DFT results

- half-Heusler LiZnAs, -3% biaxial strain in the (001) plane: DFT (PBEsol) mean atomic volume 16.3 Å³/atom
- CuI (space group Cmcm): revPBE mean atomic volume 28.1 Å³/atom; vs expt.: CuI (F-43m): volume = 27.74 Å³/atom (diffraction)
- ordered RbI0.75Cl0.25 (space group Pm-3m): PBE+D3 formation energy from the elements -1.88 eV atom⁻¹
- ordered Mg0.5Zn0.5Se (space group R-3m), +2.25% shear strain between [11-20] and [0001]: DFT (PBEsol) E_strain 1.002 meV per atom, shear stress 0.741 GPa
- intermetallic AuInBi (space group P4/nmm), on the lattice of AuInSb: DFT (PBEsol) calculated Eg 0.00 eV
- intermetallic BaMg2Bi2 (space group C2/m): DFT (PBEsol) Hill-averaged shear modulus GH 22.64 GPa, E_VRH 56.01 GPa, Poisson's ratio (Hill) 0.237, polycrystalline P-wave velocity 3.303 km/s, transverse sound velocity vt of the polycrystalline aggregate 1.939 km/s, ΘD (elastic) 198.9 K
- cubic CdF2, at 2.5 GPa: WC mean atomic volume 12.8 Å³/atom; vs expt.: CdF2 (Fm-3m) at ambient pressure: volume = 13.03 Å³/atom (diffraction)
- sodium chloride NaCl, at 6 GPa: DFT (PBE) average electron effective mass 0.39 m_e
- titanium molybdenum nitride TiMoN2 (space group Imm2), -1.6% biaxial strain in the (001) plane: r2SCAN meta-GGA unit-cell edge length a 2.757 angstrom, b-axis lattice constant 2.766 angstrom, cell length c 10.04 angstrom, D_calc 7.450 g/cm^3, mean nearest-neighbour (NN) spacing 2.127 angstrom, d_min(Ti–first shell) 2.113 angstrom
- intermetallic WMo2Pt (space group P4/mmm): PET-OMat-S (machine-learned potential) formation energy from the elements -0.07 eV atom⁻¹
- indium nitride InN: DFT (PBEsol) formation energy from the elements -0.04 eV atom⁻¹; vs expt.: formation enthalpy = -17 kJ/mol
- cubic perovskite CsCaF3 (space group Pm-3m): DFT (PBEsol) average electron effective mass 0.44 m_e
- intermetallic Au2PdSn (space group P-6m2): MS2 (remark: doubtful: it includes the strain energy of another functional's geometry) formation energy from the elements 0.00 eV atom⁻¹
- zirconium oxide ZrO2 (space group P42/nmc), +2% uniaxial strain along [110]: DFT (PBEsol) unit-cell edge length a 3.614 angstrom, cell length c 5.163 angstrom, D_calc 6.070 g/cm^3, mean nearest-neighbour (NN) spacing 2.083 angstrom, d_min(Zr–first shell) 2.083 angstrom, largest Zr–ligand distance in the first coordination shell 2.083 angstrom; vs expt.: unstrained ZrO2 (tetragonal, P42/nmc): a = 5.11 Å (face-centred fluorite-type cell), density = 6.04 g/cm³ (ceramic)
- β-SnTe: HSE06 hybrid DFT (remark: doubtful: the step to a band edge, which was taken from another method's bands, may not hold here) calculated Eg 0.00 eV; vs expt.: band gap = 0.18 eV (NaCl type, 300 K)
- CdZnSSe (space group P3m1): DFT-LDA formation energy from the elements -0.67 eV atom⁻¹
- intermetallic TiPdSn (space group F-43m), on the lattice of HfPdSn: B3PW91 calculated lowest direct band-gap energy E_dir 2.044 eV
- Ca2N (space group R-3m): WC resistivity–mean free path product in the basal plane 22.42 10⁻¹⁶ Ω m², ρλ product along [001] 310.6 10⁻¹⁶ Ω m²
- TiHfCP (space group P4/mmm): SevenNet-0 (machine-learned potential) frequency of the lowest Γ-point optical mode (negative values denote imaginary frequencies) -289.4 1/cm
- BN (space group F-43m): HSE06@PBE calculated lowest direct band-gap energy E_dir 10.62 eV; vs expt.: BN (hexagonal (h-BN), P63/mmc): smallest direct gap = 6.45 eV (film, doped, 300 K, photocurrent excitation spectroscopy)
- antifluorite Rb2S, at 8 GPa: DFT (PBEsol) frequency of the lowest Γ-point optical mode (negative values denote imaginary frequencies) 116.0 1/cm, mean electronic dielectric constant ε∞ 3.574, zero-frequency electronic refractive index (directional average) 1.891, optical birefringence (extraordinary minus ordinary) 0.000
- TaGeC2 (space group R3m): r2SCAN meta-GGA formation energy from the elements 0.26 eV atom⁻¹
- φ-AgIn2, +1% biaxial strain in the (001) plane: r2SCAN meta-GGA (remark: doubtful) E_strain 1.785 meV per atom
- AlB2-type ScB2 (space group P6/mmm), +1.6% biaxial strain in the (10-10) plane: optB88-vdW density of states N(E) averaged over approximately EF ± 0.2 eV 0.313 states/eV per atom, mean Fermi velocity ⟨vF⟩ 5.773 10⁵ m/s